Computed values

DFT (LDA) gives beta-trisilicon tetranitride (biaxial ε_∥ = +3%, (11-20) plane) an orientationally averaged effective hole mass (harmonic average) of 0.982 mₑ.
DFT-PBEsol gives Ga3AlSb4 (Cm) (remark: doubtful: the gap is so narrow that the bands may be inverted) an electron effective mass m* of 0.02 mₑ.
PBE+U gives Cu2NiMn3O8 (R-3m) a lattice parameter along the a axis of 5.964 angstrom and a lattice parameter c of 14.54 angstrom.
Experimentally, unstrained WMoSe4 (alloy, P63/mmc) has a smallest direct gap of 1.6 eV (80 K, reflectance). HSE06@PBE gives WMoSe4 (Pmma) (biaxial ε_∥ = -1%, (100) plane) a calculated minimum direct band gap of 1.410 eV.
RPBE gives Ta2Nb3C2N3 (Amm2) a calculated bandgap energy of 0.00 eV.
In the lab, BaAgBi (P63/mmc) at ambient pressure shows a = 4.942, c = 9.125 Å (293 K, diffraction). DFT-r2SCAN predicts that BaAgBi (P6_3/mmc) (at a pressure of 0.5 GPa) has a lattice parameter along the a axis of 4.968 angstrom, a lattice parameter c of 9.262 angstrom, a ρ_calc of 7.618 g cm⁻³, a nearest-neighbor distance averaged over all atoms of 3.141 angstrom, a minimum first-shell coordination distance d_min of Bi of 2.868 angstrom and a maximum distance from Bi to its first-shell neighbors of 2.868 angstrom.
B3LYP gives GaScBN3 (P3m1) (in the GaAlBN3 lattice) a calculated bandgap energy of 4.35 eV.
r²SCAN+D3(BJ) predicts that Sn2SSe3 (P-3m1) (biaxial ε_∥ = +0.5%, (0001) plane) has a (0001) out-of-plane strain of -0.403 %.
As measured, InSb (F-43m) has a formation enthalpy of -30.5 kJ/mol (298.15 K). DFT-PBEsol predicts that β-tin-type indium monoantimonide (I-4m2) has an enthalpy of formation of -0.02 eV atom⁻¹.
DFT-PBE predicts that Pd3Ni3GeSi2 (P-6) (+2.4% biaxial strain in the (0001) plane, other dimensions held) has a density of electronic states g(E) within roughly 0.2 eV on either side of the Fermi level of 0.256 states/eV per atom.
DFT-PBEsol predicts that CdZnSe2 (P3m1) (biaxial ε_∥ = +1%, (0001) plane) has a volume of 25.6 Å³/atom.
DFT-PBEsol gives trigonal dititanium carbide (R-3m) a density of electronic states g(E) within roughly 0.2 eV on either side of the Fermi level of 0.607 states/eV per atom and an average electron speed at the Fermi level of 2.954 10⁵ m/s.